Computed values

rhombohedral Ag₃AuSe₂ in R32, ε = +2% along [11-20], all other strain components zero; GGA-PBEsol; DOS within ~0.2 eV of EF 0.065 states/eV per atom; elastic strain energy 1.892 meV atom⁻¹; uniaxial stress σ (positive in tension) 1.414 GPa
CaZnGa2 in R-3m; AM05; DOS within ~0.2 eV of EF 0.345 states/eV per atom; mean Fermi speed 7.703 10⁵ m/s
tetragonal In₄BiSb₃ in I4mm; LDA (remark: doubtful: it relaxed to a cell whose proportions differ from the given one's by over 8%); DOS within ~0.2 eV of EF 0.284 states/eV per atom
rhombohedral IrPtNiSi₃ in R3m; HSE; DOS within ~0.2 eV of EF 0.349 states/eV per atom; shear modulus (VRH average) 32.33 GPa; Hill-averaged Young's modulus 90.61 GPa; c11 193.7 GPa; c12 149.2 GPa; c13 109.7 GPa
Pt7In in Fm-3m; revTPSS (remark: doubtful); DOS within ~0.2 eV of EF 1.077 states/eV per atom
tetragonal ordered Sr₀.₅Ca₁.₅Zn in P4mm; r²SCAN; DOS within ~0.2 eV of EF 0.779 states/eV per atom; shear modulus (VRH average) 15.81 GPa; Hill-averaged Young's modulus 38.90 GPa; c11 48.99 GPa; c12 9.74 GPa; c13 16.12 GPa
rhombohedral YVN₂ in R-3m, lattice fixed to that of YTaN₂; GGA-PBEsol; DOS within ~0.2 eV of EF 0.562 states/eV per atom; mean Fermi speed 2.644 10⁵ m/s; unscreened plasma energy averaged over polarisation directions 3.203 eV; ħω_p,ab 3.402 eV; intraband plasma frequency ωp (E ∥ c) 2.762 eV; product of resistivity and electron mean free path, averaged over directions 14.30 10⁻¹⁶ Ω m²
monoclinic TiCu in P2₁/m, lattice fixed to that of TiPt; GGA-PBEsol; DOS within ~0.2 eV of EF 1.204 states/eV per atom; mean Fermi speed 2.574 10⁵ m/s; spin polarisation near the Fermi level 5.60 %; highest spin moment of any atom 0.215 Bohr magnetons
hexagonal V₄AgAlC₂ in P-6m2; OFR2; DOS within ~0.2 eV of EF 0.574 states/eV per atom
layered LiMoO₂ in R-3m, pressurized to 4 GPa; vdW-DF3-opt1; DOS within ~0.2 eV of EF 0.240 states/eV per atom; mean Fermi speed 6.615 10⁵ m/s
rhombohedral Ba₂PdGa in R3m; WC; DOS within ~0.2 eV of EF 1.051 states/eV per atom; mean Fermi speed 2.970 10⁵ m/s
tetragonal WCu₂ in I4/mmm; HSE; DOS within ~0.2 eV of EF 0.429 states/eV per atom; mean Fermi speed 6.386 10⁵ m/s
ScZrRhCu in F-43m; r²SCAN; DOS within ~0.2 eV of EF 0.690 states/eV per atom; mean Fermi speed 4.272 10⁵ m/s
tetragonal LaAgGa₆ in P4/mmm; GGA-PBEsol; DOS within ~0.2 eV of EF 0.246 states/eV per atom; shear modulus (VRH average) 37.71 GPa; Hill-averaged Young's modulus 97.57 GPa; c11 115.2 GPa; c12 61.59 GPa; c13 53.37 GPa
trigonal Sn₃SSe₃Te₂ in P3m1, lattice fixed to that of Zr₃SSe₃Te₂; LDA; DOS within ~0.2 eV of EF 0.286 states/eV per atom
cubic VCu₃ in Fm-3m; LDA; DOS within ~0.2 eV of EF 0.556 states/eV per atom; mean Fermi speed 2.780 10⁵ m/s
MgZnAl in Imma; GGA-PBEsol; DOS within ~0.2 eV of EF 0.377 states/eV per atom; unscreened plasma energy averaged over polarisation directions 7.751 eV; product of resistivity and electron mean free path, averaged over directions 8.978 10⁻¹⁶ Ω m²
Ti2Ru3Ga in P4/mmm; LDA (remark: doubtful); DOS within ~0.2 eV of EF 0.462 states/eV per atom
MnFePtGa in F-43m, on the lattice of MnFeNiGa; PBEsol+SOC; DOS within ~0.2 eV of EF 0.532 states/eV per atom; highest spin moment of any atom 2.771 Bohr magnetons; maximum on-site orbital magnetic moment (absolute value) 0.042 Bohr magnetons
Nb3CrC4 in Pm-3m, +2% biaxial strain in the (001) plane, other dimensions held; LAK; DOS within ~0.2 eV of EF 0.293 states/eV per atom; spin polarisation near the Fermi level -2.45 %; highest spin moment of any atom 2.600 Bohr magnetons
NiSi2 in Fm-3m; r2SCAN+rVV10; DOS within ~0.2 eV of EF 0.272 states/eV per atom; mean Fermi speed 6.595 10⁵ m/s; unscreened plasma energy averaged over polarisation directions 5.297 eV; product of resistivity and electron mean free path, averaged over directions 13.97 10⁻¹⁶ Ω m² [observed: plasma energy 4.6 eV (Drude fit to optical constants)]
tetragonal WB in I4₁/amd, lattice fixed to that of VB; GGA-PBEsol; DOS within ~0.2 eV of EF 0.241 states/eV per atom
Zr2Al in I4/mcm; r2SCAN+rVV10; DOS within ~0.2 eV of EF 1.031 states/eV per atom
LaPtGe3 in I4mm; AM05; DOS within ~0.2 eV of EF 0.275 states/eV per atom